hybrid DFT (HSE06) gives MgZn2P2 (space group P-3m1) a calculated band gap of 1.24 eV. DFT (r2SCAN) gives Zn2TeO5 (space group #63) a calculated band gap of 1.89 eV. GW (G0W0 from r²SCAN) gives tetragonal Ru2Ge3 a calculated band gap of 0.79 eV. In the lab, it shows a band gap of 0.34 eV (tetragonal high-temperature phase, high-temperature phase, gap derived from resistivity, resistivity vs temperature). hybrid DFT (HSE06) gives BaFe2(SeO3)4 (space group #13) a calculated band gap of 3.50 eV. r²SCAN+rVV10 predicts that ZnSiAsP (space group #9) has a calculated band gap of 1.36 eV. DFT (r2SCAN) predicts that Sr3Ni4Zn4 (space group #71) has a calculated band gap of 0.00 eV. HSE06+D3 gives CrO(PO4) (space group P4/n) a calculated band gap of 3.58 eV. hybrid DFT (HSE06) gives SrAuO2 (space group #12) a calculated band gap of 3.08 eV. hybrid DFT (HSE06) predicts that ZnCr2Se4 (space group #227) has a calculated band gap of 1.17 eV. Experimentally, it has an optical gap of 1.3 eV (spinel, 298 K). GW (G0W0 from r²SCAN) gives ordered Hg0.5Cd0.25Zn0.25S (space group #121) a calculated band gap of 1.46 eV. hybrid DFT (HSE06) gives AgAsO2 (space group P21) a calculated band gap of 3.63 eV. hybrid DFT (HSE06) gives K2HgGeSe4 (space group #121) a calculated band gap of 2.43 eV. hybrid DFT (HSE06) predicts that ordered SiTe0.5S0.5 (space group #11) (remark: without spin-orbit coupling) has a calculated band gap of 0.00 eV. GW (G0W0 from r²SCAN) predicts that Ra8Bi4O17 (space group #8) has a calculated band gap of 2.27 eV. hybrid DFT (HSE06) gives Cu2NiSiO5 (space group C2/m) a calculated band gap of 3.53 eV. hybrid DFT (HSE06) predicts that Bi3SeS2 (space group #164) has a calculated band gap of 0.00 eV. DFT (PBEsol) gives Ti3Co4Cu (space group #166) a calculated band gap of 0.00 eV. r²SCAN+U+rVV10 predicts that NiO(OH) (space group #8) has a calculated band gap of 0.11 eV. As measured, NiO(OH) (phase not stated) has an optical gap of 1.75 eV (approximate, n-type, charged electrode material, optical absorption). r²SCAN+rVV10 predicts that AgAlSnTe4 (space group I-4) has a calculated band gap of 0.78 eV. DFT (r2SCAN) predicts that sodalite-type Ca4Al6O12S (space group #217) has a calculated band gap of 4.25 eV. DFT (r2SCAN) gives K2PbIn2O6 (space group C2/m) a calculated band gap of 2.20 eV. hybrid DFT (HSE06) gives BaCaSn (space group #62) a calculated band gap of 0.63 eV. hybrid DFT (HSE06) gives 2H delafossite YCuO2 a calculated band gap of 3.95 eV. As measured, YCuO2 (phase not stated) has an optical gap of 3.5 eV. hybrid DFT (HSE06) predicts that ordered Mg0.5Hg0.25Zn0.25Se (space group #121) has a calculated band gap of 2.13 eV. hybrid DFT (HSE06) gives NaLiS (space group #129) a calculated band gap of 4.21 eV. hybrid DFT (HSE06) gives LiMn(CO3)2 (space group #2) a calculated band gap of 3.05 eV. G0W0 with spin-orbit coupling gives rock-salt PbTe (space group Fm-3m) a calculated band gap of 0.30 eV. When it is measured, the band gap is 0.32 eV (rock salt, 300 K, earlier experiment). hybrid DFT (HSE06) predicts that CaGe4O9 (space group C2) has a calculated band gap of 5.17 eV. DFT (r2SCAN) predicts that Sr2NbO4 (space group #139) has a calculated band gap of 0.00 eV. GW (G0W0 from r²SCAN) predicts that InSiTe3 (space group #162) (start: r²SCAN) has a calculated band gap of 0.86 eV. hybrid DFT (HSE06) predicts that ScAsO3 (space group #62) has a calculated band gap of 3.21 eV. hybrid DFT (HSE06) predicts that cristobalite-type BAsO4 (space group #82) has a calculated band gap of 6.86 eV.